As2 Ti6 Zn1 (P-62m) by r2SCAN => volume 16 Å³/atom
Ag1 In2 La1 Zn1 (I-4m2) by PET-MAD-S 1.6 (machine-learned potential) (remark: without LO-TO splitting) => highest zone-center phonon 190 cm-1
C2 Si1 Ti1 (P-4m2), +1% uniaxial strain along [001] by r2SCAN => energy relative to the unstrained cell 0.844 meV/atom, uniaxial stress, positive in tension 2.392 GPa
Be3 Cd2 S2 Te3 (R3m) by HSE06 => calculated smallest direct gap 0.975 eV
scheelite-type PbWO4 (I41/a), started as C2/c by PBEsol => lowest optical phonon at the zone centre (negative if imaginary) 53.00 cm⁻¹, mean electronic relative permittivity 5.051, long-wavelength refractive index (mean over directions) 2.247, birefringence (extraordinary less ordinary index) -0.071 [lab value: electronic permittivity 4.3 (single crystal, in the basal plane, 293 K, infrared reflectivity oscillator fit), refractive index 2.269 (stolzite, at 589 nm), size of the birefringence 0.08 (stolzite, at 589 nm)]
Cd1 Cu2 S2 Se2 Sn1 (C2) by HSE06 => volume 23 Å³/atom
Mo3 Ta2 Ti1 (P4/mmm) by optPBE-vdW => lowest optical phonon at the zone centre (negative if imaginary) 60.17 cm⁻¹
Bi2 Na1 O6 Ta1 (R3) by HSE06 => calculated band gap 4.3 eV
ordered Ga₀.₈In₀.₂As (I-4m2) by r2SCAN => volume 24 Å³/atom
zinc-blende Si₀.₅Ge₀.₅, +3.6% uniaxial strain along [001] by PET-OMAD-S (machine-learned potential) (remark: without LO-TO splitting) => highest zone-center phonon 399 cm-1 [lab value: Si0.5Ge0.5 (diamond-type random alloy, Fd-3m): highest zone-centre phonon 490 cm⁻¹ (film, 300 K, Raman scattering)]
BiSeO (I4/mmm), at 2 GPa by r2SCAN => volume 20 Å³/atom
Cs2RbInF4 (P2/m) by SCAN (remark: doubtful: it includes the strain energy of another functional's geometry) => formation energy -2.6 eV/atom
ordered Hg₀.₄Cd₀.₆S₀.₄Te₀.₆ (Imm2) by PBEsol => volume 30 Å³/atom
Ba2 Hf1 O6 Pt1 (Fm-3m) by PET-OMat-S (machine-learned potential) => shear modulus (Hill average) 90.84 GPa, Young's modulus (Hill average) 229.3 GPa, elastic constant C11 311.8 GPa, elastic constant C12 85.14 GPa, elastic constant C44 78.33 GPa, Poisson's ratio (Hill average) 0.262
Ga1 Mn1 (Pm-3m) by optB88-vdW+SOC => density of states within about 0.2 eV of the Fermi level 1.055 states/eV per atom, largest spin moment on one atom 2.797 μB, largest orbital moment on one atom, in size 0.038 μB
Ba1 Ga3 Mg1 (I-4m2) by PBEsol => elastic constant C33 77.86 GPa, elastic constant C44 45.54 GPa, Drude plasma energy (mean over directions) 3.979 eV, Drude plasma energy (in the basal plane) 4.263 eV, Drude plasma energy (along c) 3.337 eV, resistivity times mean free path, ρλ (mean over directions) 20.15 10⁻¹⁶ Ω m²